First-principles data

SnGeSbGaS5 (P3m1) by rVV10 => theoretical smallest direct gap 0.496 eV
Y2CdP2Br2 (R3m), ε_biax = +0.75% in the (0001) plane by HSE06 => theoretical smallest direct gap 1.271 eV
InGaScN3 (I4mm) by HSE03 => theoretical smallest direct gap 1.498 eV
ScPbSbBr2 (P-6m2) by GW (G0W0@PBE) => theoretical smallest direct gap 1.393 eV
In2AlPAs2 (Cm) by HSE06@PBE => theoretical smallest direct gap 1.564 eV
WGeSiO6 (P2) by PBEsol => theoretical smallest direct gap 3.160 eV
Ga2B2N3As (Pmm2), external pressure of 4 GPa by HSE06@PBE => theoretical smallest direct gap 2.099 eV
Ca2H3PO6 (P-62m) by GLLB-SC => theoretical smallest direct gap 4.217 eV
Ga3B2N5 (I-4m2) by TPSS => theoretical smallest direct gap 2.744 eV
AlNbO4 (P-4m2) by WC => theoretical smallest direct gap 2.163 eV
double perovskite Cs2AgInBr6 (Fm-3m) by HSE06+D3(BJ) => theoretical smallest direct gap 1.344 eV; vs experiment: optical gap = 2.36 eV (powder, diffuse reflectance)
BaCaHfZrO6 (F-43m) by HSE06@PBE => theoretical smallest direct gap 5.281 eV
Ba2ZrTiO6 (P4/mmm), ε_biax = -1.6% in the (100) plane by PBEsol => theoretical smallest direct gap 2.333 eV
Ga5BAs6 (P3m1) by r2SCAN => theoretical smallest direct gap 0.185 eV
Cd4Te3Se (P-43m), (111) plane strained biaxially by +3%, remaining dimensions unchanged by HSE06@PBE => theoretical smallest direct gap 1.151 eV
CuAuBrI (Pmm2), in the unit cell of CuAuClI by SCAN (remark: doubtful: the gap is so narrow that the bands may be crossed or inverted) => theoretical smallest direct gap 0.129 eV
cubic AlSb, external pressure of 1.5 GPa by GW (G0W0@PBE) => theoretical smallest direct gap 2.436 eV; vs experiment: AlSb (F-43m) at ambient pressure: smallest direct gap = 2.15 eV
BaPbZr2O6 (Pmm2) by PBEsol => theoretical smallest direct gap 3.587 eV
Ga4PAs3 (Pc) by PBEsol => theoretical smallest direct gap 0.729 eV; vs experiment: Ga4PAs3 (alloy, F-43m): band gap = 1.72 eV (film, photoluminescence)
Cd4SSeTe2 (Pm) by B3PW91 => theoretical smallest direct gap 1.233 eV
CsGeI2Br (Pmmm), at 2 GPa by HSEsol => theoretical smallest direct gap 2.177 eV
Bi2ScIn3N6 (C2) by HSE06 => theoretical smallest direct gap 1.155 eV
Ba3Sn2TiO9 (P4/mmm) by HSE06 => theoretical smallest direct gap 3.174 eV
TiHfO4 (Cmmm), -0.8% biaxial strain in the (001) plane by HSE06 => theoretical smallest direct gap 3.921 eV
Hf3N4 (Fd-3m) by HSE06@PBE => theoretical smallest direct gap 2.149 eV; vs experiment: Hf3N4 (I-43d): band gap = 1.8 eV (at an unstated temperature, by x-ray absorption and emission)
W3MoTe8 (Pmm2), +1.5% biaxial strain in the (010) plane by HSE06@PBE => theoretical smallest direct gap 1.324 eV
In2Ga3PAs4 (R3m) by revTPSS => theoretical smallest direct gap 0.154 eV
CdSnO3 (C2/m), (001) plane strained biaxially by -3%, remaining dimensions unchanged by HSE06@PBE => theoretical smallest direct gap 2.300 eV; vs experiment: unstrained CdSnO3 (Pnma): optical gap = 3.0 eV (at an unstated temperature)
MoO3, free-standing 2D crystal by revTPSS => theoretical smallest direct gap 2.898 eV
cubic BaTiO3 (Pm-3m), -3.6% uniaxial strain along [110], other dimensions held by TPSS => theoretical smallest direct gap 1.776 eV; vs experiment: unstrained BaTiO3 (Pm-3m): band gap = 3.41 eV (thermal gap from high-temperature equilibrium conductivity (above 600 C), conductivity minimum vs PO2)
21R-SiC (R3m), (0001) plane strained biaxially by +1.6%, remaining dimensions unchanged by GFN1-xTB (tight binding) => theoretical smallest direct gap 2.967 eV; vs experiment: unstrained SiC (3C, F-43m): smallest direct gap = 6.0 eV (298 K)
SiO2 (P6222), under uniaxial strain of +1% in the [0001] direction by PBE => theoretical smallest direct gap 5.676 eV; vs experiment: unstrained SiO2 (P42/mnm): optical gap = 8.75 eV (single crystal, 290 K, optical absorption threshold)